Simulation summary

We ran PET-OMat-S (machine-learned potential) on VFe2Al (Fm-3m) and found that its atomic volume is 11.6 Å³/atom.
When Co6FeMnB4 (No. 38) is calculated with DFT-PBEsol, the atomic volume is 8.5 Å³/atom.
When V7Mo (I4/mmm) is calculated with HISS, the atomic volume is 13.1 Å³/atom.
We ran DFT-r2SCAN on ordered BaAs0.25P2.75 (No. 1) and found that its atomic volume is 25.8 Å³/atom.
When In3AlS6 (Cm) (at 2 GPa) is calculated with rVV10, the atomic volume is 22.2 Å³/atom.
When GaSrSi (No. 47) is calculated with optPBE-vdW, the atomic volume is 24.4 Å³/atom.
We ran DFT-PBEsol on ordered Sn0.75Ge0.25O2 (No. 115) ((110)-plane biaxial strain: -1%) and found that its atomic volume is 12.9 Å³/atom.
We ran DFT-r2SCAN on In2NiZr6 (No. 189) and found that its atomic volume is 21.6 Å³/atom.
When CdI2-type silicon disulfide (+0.5% axial strain in the [11-20] direction) is calculated with PET-OMat-S+D3(BJ) (machine-learned potential), the atomic volume is 18.0 Å³/atom. In experiments on unstrained SiS2 (I-42d), the volume is 21.34 Å³/atom (diffraction).
We ran PET-OMat-S (machine-learned potential) on Pd3Pt3Cu2 (Immm) and found that its atomic volume is 14.5 Å³/atom.
We ran DFT-r2SCAN on HgKCsTe (No. 216) and found that its atomic volume is 41.2 Å³/atom.
We ran SevenNet-l3i5 (machine-learned potential) on B4PAsSb2 (No. 25) and found that its atomic volume is 15.3 Å³/atom.
We ran DFT-r2SCAN on ZnNi6Ta (No. 187) and found that its atomic volume is 11.5 Å³/atom.
When Sn2MnCr3 (No. 99) is calculated with N12, the atomic volume is 13.8 Å³/atom.
When CuYSe2 (No. 12) is calculated with PET-OMAD-S (machine-learned potential), the atomic volume is 22.2 Å³/atom.
We ran DFT-PBEsol on Ti2LaBaO6 (No. 123) and found that its atomic volume is 12.2 Å³/atom.
When BaSb2O6 (barium antimonate) (No. 123) is calculated with DFT-r2SCAN, the atomic volume is 14.0 Å³/atom. In experiments on BaSb2O6 (P-31m), the volume is 15.59 Å³/atom (294 K, diffraction).
When K3TaO8 (I-42m) is calculated with DFT (LDA), the atomic volume is 13.7 Å³/atom.
When ordered In0.75Ga0.25P0.75As0.25 (No. 6) ((001)-plane biaxial strain: -1.5%) is calculated with PET-OMAD-S+D3(BJ) (machine-learned potential), the atomic volume is 23.5 Å³/atom.
We ran PET-OMat-S (machine-learned potential) on InCoSc2 (No. 65) and found that its atomic volume is 18.9 Å³/atom.
When SrAg4P2 (No. 166) is calculated with DFT-r2SCAN, the atomic volume is 19.9 Å³/atom.
When SnGe2STe2 (No. 156) (P = 4 GPa) is calculated with r2SCAN-L, the atomic volume is 25.0 Å³/atom.
When Ga2IrRu (No. 225) is calculated with DFT-r2SCAN, the atomic volume is 13.6 Å³/atom.
When FeLiBr4 (No. 82) is calculated with DFT-r2SCAN, the atomic volume is 31.6 Å³/atom.